Calculated properties

Task: estimate the EAM (force field) result for Mo<sub>5</sub>W<sub>2</sub> (space group C2/m, monoclinic).
Answer: modulus of rigidity (Hill average) 133.3 GPa, isotropic Young's modulus in the Voigt–Reuss–Hill (VRH) scheme 347.1 GPa, polycrystalline Poisson's ratio ν (Hill average) 0.302, v<sub>L</sub> (polycrystal) 6.075 km/s, transverse wave speed c<sub>T</sub> in a polycrystalline solid 3.234 km/s and θ<sub>D</sub> from the mean sound velocity 428.9 K

Task: estimate the SevenNet-l3i5 (machine-learned potential) result for InAl<sub>3</sub>PAs<sub>3</sub> (space group Amm2, orthorhombic).
Answer: modulus of rigidity (Hill average) 31.87 GPa, isotropic Young's modulus in the Voigt–Reuss–Hill (VRH) scheme 82.04 GPa, enthalpy of mixing ΔH<sub>mix</sub> from the Amm2 end members In<sub>4</sub>PAs<sub>3</sub> and Al<sub>4</sub>PAs<sub>3</sub> 8.991 meV/atom, polycrystalline Poisson's ratio ν (Hill average) 0.287, empirically predicted hardness H<sub>V</sub> 4.812 GPa and v<sub>L</sub> (polycrystal) 5.260 km/s

Q: What does rigid-ion Morse (force field) give for Mg2SnSiO6 (space group Cc)?
A: The modulus of rigidity (Hill average) is 61.06 GPa, the isotropic Young's modulus in the Voigt–Reuss–Hill (VRH) scheme is 157.8 GPa, the largest normal-mode wavenumber at the simulation cell's Brillouin-zone center is 860.3 1/cm, the polycrystalline Poisson's ratio ν (Hill average) is 0.292, the v<sub>L</sub> (polycrystal) is 6.875 km/s and the transverse wave speed c<sub>T</sub> in a polycrystalline solid is 3.727 km/s.

Task: estimate the MACE-MPA-0+D3(BJ) (machine-learned potential) result for Sn<sub>2</sub>HfSe<sub>6</sub> (space group C2/m, monoclinic).
Answer: modulus of rigidity (Hill average) 15.71 GPa and isotropic Young's modulus in the Voigt–Reuss–Hill (VRH) scheme 39.38 GPa

Task: estimate the PET-OMAD-S (machine-learned potential) result for TiHf<sub>3</sub>C<sub>4</sub> (space group Cmmm, orthorhombic).
Answer: modulus of rigidity (Hill average) 161.5 GPa and isotropic Young's modulus in the Voigt–Reuss–Hill (VRH) scheme 393.8 GPa

When Si (Fd-3m) is measured, the shear modulus is 65.97 GPa (298 K), the Young's modulus is 161 GPa (polycrystal, polysilicon), the C11 is 165.8 GPa (single crystal, 300 K), the C12 is 63.9 GPa (diamond, 300 K), the C44 is 79.6 GPa (single crystal, 298 K, adiabatic) and the Poisson's ratio is 0.279.
Task: estimate the MACE-MPA-0 (machine-learned potential) result for diamond cubic Si.
Answer: modulus of rigidity (Hill average) 49.14 GPa, isotropic Young's modulus in the Voigt–Reuss–Hill (VRH) scheme 123.9 GPa, elastic stiffness constant C<sub>11</sub> 127.3 GPa, elastic stiffness constant C<sub>12</sub> 65.87 GPa, elastic stiffness constant C<sub>44</sub> 67.31 GPa and polycrystalline Poisson's ratio ν (Hill average) 0.261

Q: What does GGA-PBEsol give for GaIn<sub>2</sub>Sb<sub>3</sub> (space group P3m1, trigonal)?
A: The modulus of rigidity (Hill average) is 23.20 GPa, the isotropic Young's modulus in the Voigt–Reuss–Hill (VRH) scheme is 59.65 GPa, the elastic stiffness constant C<sub>11</sub> is 80.34 GPa, the elastic stiffness constant C<sub>12</sub> is 30.56 GPa, the elastic stiffness constant C<sub>13</sub> is 26.64 GPa and the elastic stiffness constant C<sub>33</sub> is 88.51 GPa.

Task: estimate the MACE-MPA-0 (machine-learned potential) result for AgAlSeS (space group I212121).
Answer: modulus of rigidity (Hill average) 16.02 GPa, isotropic Young's modulus in the Voigt–Reuss–Hill (VRH) scheme 43.63 GPa, largest normal-mode wavenumber at the simulation cell's Brillouin-zone center 399.2 1/cm, enthalpy of mixing ΔH<sub>mix</sub> from the I-42d end members AgAlSe<sub>2</sub> and AgAlS<sub>2</sub> 10.85 meV/atom, polycrystalline Poisson's ratio ν (Hill average) 0.362 and v<sub>L</sub> (polycrystal) 4.130 km/s

Task: estimate the PET-OMAD-S (machine-learned potential) result for HfZr2MoC4 (space group Cm).
Answer: modulus of rigidity (Hill average) 155.3 GPa and isotropic Young's modulus in the Voigt–Reuss–Hill (VRH) scheme 383.9 GPa

Task: estimate the SevenNet-0 (machine-learned potential) result for SnCd<sub>4</sub>SiO<sub>8</sub> (space group F-43m, cubic).
Answer: modulus of rigidity (Hill average) 34.30 GPa, isotropic Young's modulus in the Voigt–Reuss–Hill (VRH) scheme 94.28 GPa, elastic stiffness constant C<sub>11</sub> 168.2 GPa, elastic stiffness constant C<sub>12</sub> 103.3 GPa, elastic stiffness constant C<sub>44</sub> 35.60 GPa and largest normal-mode wavenumber at the simulation cell's Brillouin-zone center 725.6 1/cm

Task: estimate the r²SCAN result for GaInPAs (space group Pmm2, orthorhombic).
Answer: modulus of rigidity (Hill average) 39.88 GPa, isotropic Young's modulus in the Voigt–Reuss–Hill (VRH) scheme 100.8 GPa, polycrystalline Poisson's ratio ν (Hill average) 0.263, v<sub>L</sub> (polycrystal) 4.985 km/s, transverse wave speed c<sub>T</sub> in a polycrystalline solid 2.825 km/s and θ<sub>D</sub> from the mean sound velocity 323.7 K

Q: What does PET-MAD-S 1.6 (machine-learned potential) give for Al<sub>3</sub>GaPSb<sub>3</sub> (space group Cm, monoclinic)?
A: The modulus of rigidity (Hill average) is 31.49 GPa, the isotropic Young's modulus in the Voigt–Reuss–Hill (VRH) scheme is 79.52 GPa, the polycrystalline Poisson's ratio ν (Hill average) is 0.263, the empirically predicted hardness H<sub>V</sub> is 4.755 GPa, the v<sub>L</sub> (polycrystal) is 4.814 km/s and the transverse wave speed c<sub>T</sub> in a polycrystalline solid is 2.732 km/s.

Task: estimate the PET-MAD-S 1.6+D3(BJ) (machine-learned potential) result for Cd<sub>10</sub>Se<sub>8</sub>TeS (space group C222, orthorhombic).
Answer: modulus of rigidity (Hill average) 14.27 GPa, isotropic Young's modulus in the Voigt–Reuss–Hill (VRH) scheme 39.08 GPa, largest normal-mode wavenumber at the simulation cell's Brillouin-zone center 269.7 1/cm, enthalpy of mixing ΔH<sub>mix</sub> from the I-4m2 end members Cd<sub>5</sub>Se<sub>4</sub>Te and Cd<sub>5</sub>Se<sub>4</sub>S 0.864 meV/atom, polycrystalline Poisson's ratio ν (Hill average) 0.369 and v<sub>L</sub> (polycrystal) 3.518 km/s

Q: What does rigid-ion Morse (force field) give for Sr2ZrTiO6 (space group Fm-3m)?
A: The modulus of rigidity (Hill average) is 91.77 GPa, the isotropic Young's modulus in the Voigt–Reuss–Hill (VRH) scheme is 233.9 GPa, the polycrystalline Poisson's ratio ν (Hill average) is 0.275, the v<sub>L</sub> (polycrystal) is 7.550 km/s, the transverse wave speed c<sub>T</sub> in a polycrystalline solid is 4.208 km/s and the θ<sub>D</sub> from the mean sound velocity is 591.0 K.

Task: estimate the PET-OMat-S (machine-learned potential) result for CdZnNbVO7 (space group P1).
Answer: modulus of rigidity (Hill average) 26.07 GPa, isotropic Young's modulus in the Voigt–Reuss–Hill (VRH) scheme 70.12 GPa, largest normal-mode wavenumber at the simulation cell's Brillouin-zone center 900.3 1/cm, polycrystalline Poisson's ratio ν (Hill average) 0.345, v<sub>L</sub> (polycrystal) 4.991 km/s and transverse wave speed c<sub>T</sub> in a polycrystalline solid 2.429 km/s

Q: What does MACE-MPA-0 (machine-learned potential) give for Cd4ZnS3Se2 (space group R3m)?
A: The modulus of rigidity (Hill average) is 14.81 GPa, the isotropic Young's modulus in the Voigt–Reuss–Hill (VRH) scheme is 40.21 GPa, the elastic stiffness constant C<sub>11</sub> is 70.13 GPa, the elastic stiffness constant C<sub>12</sub> is 35.31 GPa, the elastic stiffness constant C<sub>13</sub> is 32.09 GPa and the elastic stiffness constant C<sub>33</sub> is 85.84 GPa.

Q: What does GGA-PBEsol give for Cd6SeS2Te3 (space group P31m)?
A: The modulus of rigidity (Hill average) is 14.16 GPa, the isotropic Young's modulus in the Voigt–Reuss–Hill (VRH) scheme is 38.61 GPa, the largest normal-mode wavenumber at the simulation cell's Brillouin-zone center is 262.5 1/cm, the enthalpy of mixing ΔH<sub>mix</sub> from the P3m1 end members Cd<sub>2</sub>STe and Cd<sub>2</sub>SeTe is -1.098 meV/atom, the polycrystalline Poisson's ratio ν (Hill average) is 0.364 and the v<sub>L</sub> (polycrystal) is 3.446 km/s.

Task: estimate the PET-OMat-S (machine-learned potential) result for CoRuSi<sub>2</sub> (space group P2<sub>1</sub>, monoclinic).
Answer: modulus of rigidity (Hill average) 94.41 GPa, isotropic Young's modulus in the Voigt–Reuss–Hill (VRH) scheme 245.3 GPa, polycrystalline Poisson's ratio ν (Hill average) 0.299, v<sub>L</sub> (polycrystal) 6.672 km/s, transverse wave speed c<sub>T</sub> in a polycrystalline solid 3.572 km/s and θ<sub>D</sub> from the mean sound velocity 517.0 K

Q: What does GGA-PBE give for Ga<sub>3</sub>PAsSb (space group P3m1, trigonal) (remark: doubtful)?
A: The modulus of rigidity (Hill average) is 31.02 GPa, the isotropic Young's modulus in the Voigt–Reuss–Hill (VRH) scheme is 78.84 GPa, the elastic stiffness constant C<sub>11</sub> is 98.84 GPa, the elastic stiffness constant C<sub>12</sub> is 44.41 GPa, the elastic stiffness constant C<sub>13</sub> is 26.34 GPa and the elastic stiffness constant C<sub>33</sub> is 124.0 GPa.

Q: What does PET-OMat-S (machine-learned potential) give for PdPtGeSi (space group P2<sub>1</sub>/m, monoclinic)?
A: The modulus of rigidity (Hill average) is 48.66 GPa and the isotropic Young's modulus in the Voigt–Reuss–Hill (VRH) scheme is 130.7 GPa.

Q: What does rigid-ion Morse (force field) give for BaCaSn2O6 (space group Fm-3m)?
A: The modulus of rigidity (Hill average) is 93.43 GPa, the isotropic Young's modulus in the Voigt–Reuss–Hill (VRH) scheme is 233.6 GPa, the largest normal-mode wavenumber at the simulation cell's Brillouin-zone center is 874.0 1/cm, the polycrystalline Poisson's ratio ν (Hill average) is 0.250, the v<sub>L</sub> (polycrystal) is 6.686 km/s and the transverse wave speed c<sub>T</sub> in a polycrystalline solid is 3.860 km/s.

Q: What does PET-MAD-S 1.6+D3(BJ) (machine-learned potential) give for Sb<sub>3</sub>AsP<sub>4</sub> (space group P1, triclinic) (remark: doubtful: it relaxed to a cell whose proportions differ from the given one's by over 8%)?
A: The modulus of rigidity (Hill average) is 16.07 GPa, the isotropic Young's modulus in the Voigt–Reuss–Hill (VRH) scheme is 40.33 GPa, the largest normal-mode wavenumber at the simulation cell's Brillouin-zone center is 327.3 1/cm, the enthalpy of mixing ΔH<sub>mix</sub> from the Cmc21 end members AsP and SbP is 5.860 meV/atom and the polycrystalline Poisson's ratio ν (Hill average) is 0.255.

Task: estimate the GGA-PBEsol result for Mg<sub>4</sub>CaO<sub>5</sub> (space group R-3m, rhombohedral).
Answer: modulus of rigidity (Hill average) 107.5 GPa, isotropic Young's modulus in the Voigt–Reuss–Hill (VRH) scheme 259.6 GPa, elastic stiffness constant C<sub>11</sub> 289.2 GPa and elastic stiffness constant C<sub>12</sub> 80.92 GPa

Q: What does MACE-MPA-0 (machine-learned potential) give for Ga<sub>8</sub>PN<sub>5</sub>As<sub>2</sub> (space group Imm2, orthorhombic)?
A: The modulus of rigidity (Hill average) is 31.32 GPa, the isotropic Young's modulus in the Voigt–Reuss–Hill (VRH) scheme is 82.32 GPa, the largest normal-mode wavenumber at the simulation cell's Brillouin-zone center is 393.3 1/cm and the enthalpy of mixing ΔH<sub>mix</sub> from the Amm2 end members Ga<sub>4</sub>P<sub>3</sub>As and Ga<sub>4</sub>N<sub>3</sub>As is 56.21 meV/atom.